DFT results

* KB2TaO6 in Pmn21, no. 31, neutral vacant boron site, 40-atom supercell: HSE calculated widest band gap in the vicinity of the Fermi level 2.871 eV, calculated ε(lowest unoccupied) − ε(highest occupied) 1.619 eV, net spin magnetic moment per cell 1 μB, largest local magnetic moment (spin contribution) 0.462 μB
* Zr3PbO8 in I-42m, no. 121, neutral interstitial lead, 24-atom supercell: r2SCAN+rVV10 calculated widest band gap in the vicinity of the Fermi level 1.614 eV, calculated ε(lowest unoccupied) − ε(highest occupied) 1.614 eV
* Cd3Se2Te in I-4m2, neutral Cd interstitial, 30-atom cell: HSE calculated widest band gap in the vicinity of the Fermi level 0.960 eV, calculated ε(lowest unoccupied) − ε(highest occupied) 0.358 eV
* Cs2Na3LiAs2 in Pm, no. 6, neutral vacant lithium site, 32-atom supercell: EV93 calculated widest band gap in the vicinity of the Fermi level 0.825 eV, calculated ε(lowest unoccupied) − ε(highest occupied) 0.000 eV
* scheelite-type YVO4: HSE calculated widest band gap in the vicinity of the Fermi level 4.400 eV, calculated ε(lowest unoccupied) − ε(highest occupied) 4.400 eV [experiment: YVO4 (zircon, I41/amd): band gap = 3.8 eV (single crystal, optical absorption and reflectance)]
* CuAlSSe in I212121, no. 24, aluminum-site zinc, with 12.5% zinc: GGA-PBEsol calculated widest band gap in the vicinity of the Fermi level 1.320 eV, calculated ε(lowest unoccupied) − ε(highest occupied) 0.000 eV
* La3SbO3 in P-1, no. 2, antimony-site germanium, substitution level 1/4: LDA (remark: doubtful) calculated widest band gap in the vicinity of the Fermi level 0.245 eV
* trigonal Se, magnesium substitutional, with 1.85% magnesium: HSE calculated widest band gap in the vicinity of the Fermi level 1.419 eV, calculated ε(lowest unoccupied) − ε(highest occupied) 1.419 eV [experiment: undoped Se (hexagonal selenium, P3121): band gap = 1.8 eV (quoted experimental value)]